Calculated properties

| Crystal | Symmetry | Functional | Volume [Å^3/atom] | experiment |
|---|---|---|---|---|
| SnCuF6 | P-1 | HSE | 14.4 | volume 13.44 Å³/atom (diffraction) |